Simulation summary

When CrAl4 [I4/m] is calculated with PET-OMat-S (machine-learned potential), the stiffness matrix element C44 is 79.13 GPa, the Voigt-Reuss-Hill Poisson ratio ν_VRH is 0.290, the aggregate compressional wave velocity VP is 6.711 km s⁻¹, the aggregate shear-wave velocity VS is 3.646 km s⁻¹ and the Debye temperature derived from elastic moduli is 495.5 K.
We ran PET-OMat-S (machine-learned potential) on Zr6VSb2 [#189] and found that its stiffness matrix element C44 is 57.27 GPa, its Voigt-Reuss-Hill Poisson ratio ν_VRH is 0.322, its aggregate compressional wave velocity VP is 4.656 km s⁻¹, its aggregate shear-wave velocity VS is 2.388 km s⁻¹ and its Debye temperature derived from elastic moduli is 284.2 K.
When TiRuRhIn [F-43m] is calculated with PBEsol, the stiffness matrix element C44 is 101.3 GPa, the Voigt-Reuss-Hill Poisson ratio ν_VRH is 0.304, the aggregate compressional wave velocity VP is 5.779 km s⁻¹, the aggregate shear-wave velocity VS is 3.066 km s⁻¹ and the Debye temperature derived from elastic moduli is 412.5 K.
When Ti6CSb [#148] is calculated with MACE-MPA-0 (machine-learned potential), the stiffness matrix element C44 is 49.91 GPa, the Voigt-Reuss-Hill Poisson ratio ν_VRH is 0.303, the aggregate compressional wave velocity VP is 6.133 km s⁻¹, the aggregate shear-wave velocity VS is 3.261 km s⁻¹ and the Debye temperature derived from elastic moduli is 429.8 K.
We ran SevenNet-0 (machine-learned potential) on Cu2CdSiSe4 [#121] and found that its stiffness matrix element C44 is 21.54 GPa, its Voigt-Reuss-Hill Poisson ratio ν_VRH is 0.374, its aggregate compressional wave velocity VP is 3.896 km s⁻¹, its aggregate shear-wave velocity VS is 1.748 km s⁻¹ and its Debye temperature derived from elastic moduli is 206.2 K.
We ran MACE-MPA-0 (machine-learned potential) on ZrIr6Al [#123] and found that its stiffness matrix element C44 is 169.5 GPa, its Voigt-Reuss-Hill Poisson ratio ν_VRH is 0.298, its aggregate compressional wave velocity VP is 5.094 km s⁻¹, its aggregate shear-wave velocity VS is 2.730 km s⁻¹ and its Debye temperature derived from elastic moduli is 366.8 K.
We ran SevenNet-0 (machine-learned potential) on ZnHg3STe3 [#160] and found that its stiffness matrix element C44 is 7.92 GPa, its Voigt-Reuss-Hill Poisson ratio ν_VRH is 0.390, its aggregate compressional wave velocity VP is 2.646 km s⁻¹, its aggregate shear-wave velocity VS is 1.125 km s⁻¹ and its Debye temperature derived from elastic moduli is 118.6 K.
In experiments on CoGeO3 (C2/c), the ordered moment is 4.39 μB (single crystal, for Co, 3 K, single-crystal neutron diffraction). When CoGeO3 [#155] is calculated with r2SCAN, the stiffness matrix element C44 is 79.05 GPa, the maximum local spin moment is 2.593 μ_B, the Voigt-Reuss-Hill Poisson ratio ν_VRH is 0.331, the aggregate compressional wave velocity VP is 7.287 km s⁻¹, the aggregate shear-wave velocity VS is 3.665 km s⁻¹ and the Debye temperature derived from elastic moduli is 573.0 K.
When AuAgCo2In2 [#156] is calculated with PET-OMat-S (machine-learned potential), the stiffness matrix element C44 is 27.56 GPa, the Voigt-Reuss-Hill Poisson ratio ν_VRH is 0.382, the aggregate compressional wave velocity VP is 3.525 km s⁻¹, the aggregate shear-wave velocity VS is 1.541 km s⁻¹ and the Debye temperature derived from elastic moduli is 203.4 K.
We ran PBEsol on ScAgCuAl [F-43m] and found that its stiffness matrix element C44 is 58.75 GPa, its Voigt-Reuss-Hill Poisson ratio ν_VRH is 0.348, its aggregate compressional wave velocity VP is 5.068 km s⁻¹, its aggregate shear-wave velocity VS is 2.448 km s⁻¹ and its Debye temperature derived from elastic moduli is 325.7 K.
When MnRh2Al4 [#123] is calculated with MACE-MPA-0 (machine-learned potential), the stiffness matrix element C44 is 93.47 GPa, the highest Gamma-point phonon wavenumber of the calculated cell is 363.7 cm^-1, the Voigt-Reuss-Hill Poisson ratio ν_VRH is 0.274, the aggregate compressional wave velocity VP is 6.421 km s⁻¹, the aggregate shear-wave velocity VS is 3.581 km s⁻¹ and the Debye temperature derived from elastic moduli is 484.4 K.
We ran MACE-MPA-0 (machine-learned potential) on Zn2Cd2S3Se [#123] and found that its stiffness matrix element C44 is 34.48 GPa, its Voigt-Reuss-Hill Poisson ratio ν_VRH is 0.308, its aggregate compressional wave velocity VP is 4.619 km s⁻¹, its aggregate shear-wave velocity VS is 2.435 km s⁻¹ and its Debye temperature derived from elastic moduli is 300.5 K.
We ran PET-OMat-S (machine-learned potential) on RePd5Ge [P4/mmm] and found that its stiffness matrix element C44 is 72.71 GPa, its Voigt-Reuss-Hill Poisson ratio ν_VRH is 0.352, its aggregate compressional wave velocity VP is 4.582 km s⁻¹, its aggregate shear-wave velocity VS is 2.192 km s⁻¹ and its Debye temperature derived from elastic moduli is 292.6 K.
We ran PET-OMat-S (machine-learned potential) on Sc3Cd2In [#123] and found that its stiffness matrix element C44 is 59.17 GPa and its Voigt-Reuss-Hill Poisson ratio ν_VRH is 0.302.
We ran LDA on RuCo2NiAl2 [P3m1] (remark: doubtful) and found that its stiffness matrix element C44 is 84.40 GPa, its magnetocrystalline anisotropy energy (positive for an easy axis) is 0.045 meV per atom, its magnetocrystalline anisotropy energy per unit volume (positive values favor an easy axis) is 0.640 MJ/m³, its mL (most magnetic element) is 0.009 μ_B, its Voigt-Reuss-Hill Poisson ratio ν_VRH is 0.310 and its aggregate compressional wave velocity VP is 6.650 km s⁻¹.
We ran MACE-MPA-0 (machine-learned potential) on BaAu2Si [P63/mmc] (on the lattice of BaNi2Si) and found that its stiffness matrix element C44 is 58.54 GPa, its Voigt-Reuss-Hill Poisson ratio ν_VRH is 0.385, its aggregate compressional wave velocity VP is 4.405 km s⁻¹, its aggregate shear-wave velocity VS is 1.903 km s⁻¹ and its Debye temperature derived from elastic moduli is 235.3 K.
When Ru2PtAl3 [P4/mmm] is calculated with SevenNet-l3i5 (machine-learned potential), the stiffness matrix element C44 is 53.97 GPa, the Voigt-Reuss-Hill Poisson ratio ν_VRH is 0.370, the aggregate compressional wave velocity VP is 5.422 km s⁻¹, the aggregate shear-wave velocity VS is 2.462 km s⁻¹ and the Debye temperature derived from elastic moduli is 344.5 K.
We ran SevenNet-0 (machine-learned potential) on Ni4Au5 [#139] (remark: doubtful: it relaxed to a cell whose proportions differ from the given one's by over 8%) and found that its stiffness matrix element C44 is 35.55 GPa, its Voigt-Reuss-Hill Poisson ratio ν_VRH is 0.429, its aggregate compressional wave velocity VP is 3.491 km s⁻¹, its aggregate shear-wave velocity VS is 1.230 km s⁻¹ and its Debye temperature derived from elastic moduli is 168.9 K.
When SrZnGe2O6 [#148] is calculated with MACE-MPA-0 (machine-learned potential), the stiffness matrix element C44 is 25.00 GPa, the Voigt-Reuss-Hill Poisson ratio ν_VRH is 0.307, the aggregate compressional wave velocity VP is 5.943 km s⁻¹, the aggregate shear-wave velocity VS is 3.135 km s⁻¹ and the Debye temperature derived from elastic moduli is 436.2 K.
When HfZrTi2Mn2Ru2 [#115] is calculated with SevenNet-l3i5 (machine-learned potential), the stiffness matrix element C44 is 14.65 GPa, the Voigt-Reuss-Hill Poisson ratio ν_VRH is 0.433, the aggregate compressional wave velocity VP is 4.962 km s⁻¹, the aggregate shear-wave velocity VS is 1.704 km s⁻¹ and the Debye temperature derived from elastic moduli is 231.3 K.
When CdZn3S3Te [#160] is calculated with Stillinger-Weber (force field), the stiffness matrix element C44 is 30.62 GPa, the Voigt-Reuss-Hill Poisson ratio ν_VRH is 0.309, the aggregate compressional wave velocity VP is 4.964 km s⁻¹, the aggregate shear-wave velocity VS is 2.611 km s⁻¹ and the Debye temperature derived from elastic moduli is 304.8 K.
When Sr3Mg4Y [#123] is calculated with SevenNet-l3i5 (machine-learned potential), the stiffness matrix element C44 is 16.64 GPa, the Voigt-Reuss-Hill Poisson ratio ν_VRH is 0.321, the aggregate compressional wave velocity VP is 3.815 km s⁻¹, the aggregate shear-wave velocity VS is 1.959 km s⁻¹ and the Debye temperature derived from elastic moduli is 201.0 K.
When BaPb3O4 [P-62c] is calculated with MACE-MPA-0 (machine-learned potential), the stiffness matrix element C44 is 15.05 GPa, the Voigt-Reuss-Hill Poisson ratio ν_VRH is 0.263, the aggregate compressional wave velocity VP is 2.280 km s⁻¹, the aggregate shear-wave velocity VS is 1.293 km s⁻¹ and the Debye temperature derived from elastic moduli is 151.5 K.
When SrMgLiSi2 [P42/mmc] (on the lattice of SrMgZnSi2) is calculated with PET-OMat-S (machine-learned potential), the stiffness matrix element C44 is 49.46 GPa, the Voigt-Reuss-Hill Poisson ratio ν_VRH is 0.181, the aggregate compressional wave velocity VP is 5.985 km s⁻¹, the aggregate shear-wave velocity VS is 3.735 km s⁻¹ and the Debye temperature derived from elastic moduli is 443.9 K.